| Compound | Symmetry | measured | Method | Volume [A^3/atom] |
|---|---|---|---|---|
| Nb2PdTe6 | C2/m | - | vdW-DF-cx | 26 |
| pyrargyrite (Ag₃SbS₃) | R3c, rhombohedral | volume = 21.94 Å³/atom (diffraction) | DFT (r2SCAN) | 23 |
| α-GeTe | R3m, rhombohedral | GeTe (Fm-3m): volume = 26.81 Å³/atom (diffraction) | r2SCAN+rVV10 | 27 |
| HfZr5N4 | C2/m | - | DFT (r2SCAN) | 14 |
| CoNi₃Si₄ | Pm, monoclinic | - | DFT (r2SCAN) | 12 |
| HgAl2Se2 | R-3m | - | rev-vdW-DF2 | 28 |
| Bi3CuGe6O18 | P1 | - | DFT (r2SCAN) | 15 |
| SrAg2GeTe4 | I222 | - | r2SCAN+rVV10 | 30 |
| Ti₁₆GaSi₃₁ | C2, monoclinic | - | DFT (PBEsol) | 14 |
| Gd₂W₄O₁₅ | P1̄, triclinic | - | DFT (r2SCAN) | 15 |
| Ba₄Pd | P2/m, monoclinic | - | DFT (r2SCAN) | 55 |
| RhPt₂ | I4/mmm, tetragonal | - | DFT (r2SCAN) | 15 |
| K₅Br₄Cl | R3̄m, rhombohedral | - | r2SCAN+rVV10 | 34 |
| CaYBiSe4 | Pnma | - | hybrid DFT (HSE06) | 28 |
| Fe13Ga3 | Amm2 | - | DFT (r2SCAN) | 12 |
| SrCa₄O₅ | C2/m, monoclinic | - | DFT (r2SCAN) | 14 |